AM05 predicts that KSrCO₃F (space group P6̄m2) has a volume of 16.2 Å³ per atom. When it is measured, the volume is 16.07 Å³/atom (293 K, diffraction).
SOGGA11 gives In₃Bi₂ (space group P3̄m1) a volume of 32.2 Å³ per atom.
r²SCAN+SOC gives La3Ga2 (space group I4/mmm) (+3% biaxial strain in the (001) plane) a volume of 28.5 Å³ per atom.
r²SCAN+SOC gives CaMgPt₂Al (space group I4̄m2) a volume of 19.4 Å³ per atom.
r²SCAN predicts that PtRhCuAl₃ (space group I4/mmm) has a volume of 13.5 Å³ per atom.
WC gives BaAgSn (space group P6̄m2) a volume of 29.6 Å³ per atom.
rVV10 predicts that WNb2S2Se4 (space group P3m1) has a volume of 21.3 Å³ per atom.
HISS gives Sn5Ge2Si3 (space group R3m) (at 2 GPa) a volume of 26.6 Å³ per atom.
SOGGA11 gives vacancy-ordered double perovskite rubidium hexabromoplatinate (space group Fm3̄m) a volume of 43.8 Å³ per atom.
GGA-PBEsol gives Ag2SnPbBr6 (space group Cm) a volume of 34.9 Å³ per atom.
TM gives Al₄NPAs₂ (space group P4̄2m) (ε_biax = +2% in the (001) plane) a volume of 18.5 Å³ per atom.
r²SCAN gives Sc₂InAlN₄ (space group Pm) (uniaxial strain ε = -2% along [010]) a volume of 13.4 Å³ per atom.
GGA-PBEsol predicts that BaRh₃Ga₂ (space group P6/mmm) has a volume of 17.9 Å³ per atom.
PET-OMAD-S (machine-learned potential) gives LaMo2Si2C (space group P4/mmm) a volume of 16.0 Å³ per atom.
SevenNet-l3i5 (machine-learned potential) gives MgO (magnesia) (space group R3m) a volume of 12.3 Å³ per atom. Experimentally, MgO (Fm-3m) has a volume of 9.34 Å³/atom (diffraction).
GGA-PBEsol predicts that PbSi₂Ge (space group Cm) has a volume of 25.0 Å³ per atom.
HSE predicts that MoSiGe (space group P3212) (at 6 GPa) has a volume of 13.6 Å³ per atom.
r²SCAN gives ZrNbSn (space group I4/mmm) (ε_biax = +2% in the (110) plane) a volume of 21.9 Å³ per atom.
r²SCAN gives Ru₂CoAl₄ (space group R3̄m) (uniaxial strain ε = -1% along [112̄0]) a volume of 14.1 Å³ per atom.
MACE-MPA-0 (machine-learned potential) gives Cd₃MgO₄ (space group Pmmm) a volume of 12.7 Å³ per atom.
HSE gives ZrTiNiSi₃ (space group Amm2) a volume of 15.0 Å³ per atom.
r²SCAN gives Cs2Sr2PBi (space group P4mm) a volume of 44.6 Å³ per atom.
GGA-PBEsol gives LiBSe₂ (space group I4̄2d) a volume of 17.4 Å³ per atom.
HSE gives Fe₇Al₂ (space group P3̄m1) (remark: doubtful) a volume of 12.7 Å³ per atom.
vdW-DF2 predicts that ZrTiAg (space group P4/nmm) has a volume of 20.4 Å³ per atom.
optB86b-vdW gives MgScRh (space group P-62m) a volume of 18.1 Å³ per atom.
r²SCAN+rVV10+SOC gives Sn2TiTe6 (space group P-3m1) a volume of 31.0 Å³ per atom.
r²SCAN gives zinc-blende indium(III) nitride (uniaxial strain ε = -2.4% along [111]) a volume of 15.5 Å³ per atom. In experiments on unstrained InN (P63mc), the volume is 15.39 Å³/atom (diffraction).
MEAM (force field) gives Co₂Fe₃ (space group C2/m) (ε_biax = -2.4% in the (001) plane) a volume of 11.2 Å³ per atom.
SevenNet-l3i5 (machine-learned potential) gives AlScZr2 (space group Pmm2) (remark: doubtful: it relaxed to a cell whose proportions differ from the given one's by over 8%) a volume of 21.9 Å³ per atom.
HSE12 predicts that CuCrSe₂ (copper chromium diselenide) (space group R3m) (at 5 GPa) has a volume of 18.3 Å³ per atom. Experiment gives CuCrSe2 (R3m) at ambient pressure a volume of 18.89 Å³/atom (diffraction).
GFN1-xTB (tight binding) gives Al₅PAs₃Sb (space group Imm2) a volume of 22.2 Å³ per atom.